Computed values

## TaSiC2 (Pm), under biaxial strain of +2% in the (001) plane
RPBE results
density of electronic states g(E) within roughly 0.4 eV on either side of the Fermi level: 0.274 states/eV per atom

## GeBi3SbSe7 (P3m1)
PET-OMat-S (machine-learned potential) results
remark: doubtful: it includes the strain energy of another functional's geometry
E_f: -0.3 eV per atom

## WSSe (Cm)
PBE+D3(BJ) results
lattice parameter a: 25.59 Å
lattice constant b: 3.217 Å
c-axis lattice parameter: 5.568 Å
ρ: 8.757 g/cm^3
mean distance to the closest neighbouring atom: 2.450 Å
lattice parameter β (conventional cell): 102.6 deg

## MgAgP (Pnma)
PBE results
Voigt–Reuss–Hill shear modulus: 17.33 GPa
VRH Young's modulus: 48.40 GPa
ν_VRH: 0.396
longitudinal sound velocity vl (polycrystalline): 4.451 km s⁻¹
polycrystalline transverse sound velocity: 1.844 km s⁻¹
θD from the mean sound velocity: 238.3 K

## WS3 (P6/mmm)
revPBE results
density of electronic states g(E) within roughly 0.4 eV on either side of the Fermi level: 0.508 states/eV per atom

## Sn4Se3STe4, 2D sheet, biaxial strain ε∥ = -1%
PBE results
remark: doubtful
strain energy: 2.262 meV/atom

## SrCaGaTaO6 (I-4), under biaxial strain of +3.6% in the (001) plane
PBEsol results
volume per atom: 12 Å³ per atom

## orthorhombic La2TiO5
r2SCAN results
lattice parameter a: 11.03 Å
lattice constant b: 3.925 Å
c-axis lattice parameter: 11.44 Å
ρ: 5.442 g/cm^3
mean distance to the closest neighbouring atom: 2.074 Å
shortest Ti–X distance (X in the first shell): 1.785 Å
experiment: a = 11.007, b = 3.944, c = 11.4 Å (293 K, diffraction, on the paper's own axes), density 5500 kg/m³

## PbBi2TiO6 (R3)
PBEsol results
E_f: -1.8 eV per atom

## 2H-WSe2 (P63/mmc)
rev-vdW-DF2 results
stiffness matrix element C33: 48.94 GPa
stiffness matrix element C44: 16.62 GPa
ν_VRH: 0.202
experiment: WSe2 (2H, P63/mmc): C33 52.1 GPa (few layers, 300 K, Raman spectroscopy with linear chain analysis), C44 18.6 GPa (few layers, 300 K, Raman spectroscopy with linear chain analysis)

## Ga2PAs (Pm), +2.4% biaxial strain in the (010) plane, other dimensions held
LDA results
calculated Eg^dir: 0.594 eV
experiment: GaP0.5As0.5 (alloy, F-43m): smallest direct gap 2.04 eV (polycrystal, 1e+17 carriers per cm³, 300 K, electroreflectance)

## ScCuOTe (Pmm2), +3% biaxial strain in the (001) plane
SevenNet-l3i5 (machine-learned potential) results
strain energy: 17.09 meV/atom
mean in-plane stress (negative in compression): 4.788 GPa